Computed values

- InAlAsSb (space group P3m1), (11-20)-oriented surface, 6.5 Å thick layer: HISS+SOC calculated minimum direct band gap 1.352 eV
- CaAg4P2 (space group P42/mnm), (001) surface, 4.1 Å film: DFT (r2SCAN) calculated minimum direct band gap 0.776 eV
- Rb2ZrCl4Br2 (space group I4/m): hybrid DFT (HSE06) calculated minimum direct band gap 4.592 eV; vs experimental value: Rb2ZrCl4Br2 (alloy, Fm-3m): optical gap 3.78 eV (optical band gap)
- CdHg2ZnS4 (space group I-42m): hybrid DFT (HSE06) calculated minimum direct band gap 1.361 eV